According to HSE06, WInO4 (space group Cmmm) has a calculated E$_g$ of 0.00 eV. At the HSE06 level, tetragonal In$_2$BP$_3$ (space group I$\bar{4}$m2) (+3% uniaxial strain along [001], other dimensions held) shows a calculated E$_g$ of 1.04 eV. In experiments on unstrained TiO2 (phase not stated), the band gap is 3.2 eV (bulk). According to TASK, orthorhombic TiO$_2$ (space group Pmn2$_1$) (on the lattice of HfO2) has a calculated E$_g$ of 2.52 eV. In experiments on unstrained SrNbNO2 (perovskite, I4/mcm), the band gap is 1.8 eV (powder, UV-vis diffuse reflectance spectroscopy). According to r2SCAN, SrNbNO2 (space group P4mm) (+1.5% shear strain between [100] and [001]) has a calculated E$_g$ of 2.02 eV. At the HSE06 level, rhombohedral Ge$_4$S$_3$Te (space group R3m) shows a calculated E$_g$ of 0.40 eV. According to HSE06, rhombohedral SrLa$_2$SnO$_6$ (space group R$\bar{3}$) (-1.5% uniaxial strain along [11-20]) has a calculated E$_g$ of 5.39 eV. At the r²SCAN+D4 level, Cu2TeCl6 (space group R-3) shows a calculated E$_g$ of 1.65 eV. According to HSE06, trigonal InFeVBr$_6$ (space group P312) (remark: not the ground state; doubtful) has a calculated E$_g$ of 0.49 eV. At the r²SCAN+rVV10 level, tetragonal TiCo$_2$Pt (space group P4/mmm) (-2.25% biaxial strain in the (001) plane) (remark: doubtful) shows a calculated E$_g$ of 0.00 eV. At the HSE06 level, tetragonal NaBrF$_4$ (space group I$\bar{4}$) shows a calculated E$_g$ of 5.26 eV. At the HSE06 level, orthorhombic GaAl$_2$P$_3$ (space group C222) shows a calculated E$_g$ of 2.29 eV. At the PBEsol+SOC level, BeHg4Se5 (space group I-4) shows a calculated E$_g$ of 0.00 eV. At the HSE06 level, monoclinic CdHgZn$_2$S$_4$ (space group Cm) (at 6 GPa) shows a calculated E$_g$ of 2.21 eV. According to evGW@r²SCAN, rhombohedral CaIn$_2$As$_2$ (space group R$\bar{3}$m) has a calculated E$_g$ of 0.52 eV. According to HSE06, NaHS (space group P21/m) has a calculated E$_g$ of 4.34 eV. At the LDA+SOC level, trigonal Ru$_3$Cu$_2$Ag (space group P3m1) shows a calculated E$_g$ of 0.00 eV.